DFT results

SrBi2O6 (P-31m), on the r2SCAN structure by GLLB-SC → computed direct band gap 3.44 eV
full-Heusler Co₂MnSi by HSE06+D3 → average volume per atom 10.6 Å³/atom [lab value: volume 11.09 Å³/atom (diffraction)]
Ga₃Ge₂Nd₃O₁₀S₃ (P6̄2c, no. 190) by LAK → average volume per atom 15.8 Å³/atom
Cu2MnIn (Fm-3m) by BEEF-vdW → magnetic moment per atom 0.97 μB/atom [lab value: saturation moment per atom 1 μB]
olivine lithium magnesium phosphate by r2SCAN0 → formation energy from the elements -2.83 eV per atom
intermetallic Th₇Rh₃ (P6₃mc, no. 186) by BEEF-vdW, with its ensemble's spread → formation energy from the elements -0.58 eV per atom [lab value: formation enthalpy -757.3 kJ/mol (hexagonal, 298 K)]
CsGdHgSe₃ (cesium gadolinium mercury selenide) (Cmcm, no. 63) by GGA-PBEsol → formation energy from the elements -1.27 eV per atom
rock-salt lanthanum monotelluride (Fm3̄m, no. 225) by RPBE → lattice constant a 6.547 Å [lab value: a = 6.41 Å (rock-salt)]
alpha-NaFeO2-type BiKSe₂, at the r2SCAN+rVV10 geometry by G0W0 from r2SCAN → computed direct band gap 2.36 eV [lab value: BiKSe2 (alloy, Fm-3m): band gap 0.84 eV (diffuse reflectance)]
chalcopyrite copper gallium telluride (I4̄2d, no. 122) by PBE+D3 → formation energy from the elements -0.20 eV per atom [lab value: formation enthalpy -168.2 kJ/mol]
dithallium telluride (C2/c, no. 15) by LAK → average volume per atom 39.8 Å³/atom [lab value: volume 32.68 Å³/atom (293 K, diffraction)]
Fe2(SeO3)3 (P63/m) by vdW-DF-cx (remark: in its own antiferromagnetic order) → magnetic moment per atom 0.00 μB/atom